DFT results

We ran r2SCAN+D3(BJ)-ATM on hexagonal CaSr2I6 [P-62m, hexagonal] and found that its maximum zone-centre phonon frequency ω_max of the modelled cell is 143.1 cm-1.
We ran PET-OMAD-S (machine-learned potential) on CsInO2 [R-3m] and found that its atomic volume is 17 Å^3/atom.
We ran r2SCAN on trigonal Ga3Pd2 [P-3m1, trigonal] (remark: without LO-TO splitting) and found that its top zone-centre optical mode is 221 cm-1.
When orthorhombic HfO2 [Pca2_1, orthorhombic] (uniaxial [001] strain of -4.5%) is calculated with r2SCAN, the atomic volume is 11 Å^3/atom. When unstrained HfO2 (P21/c) is measured, the volume is 11.53 Å³/atom (diffraction).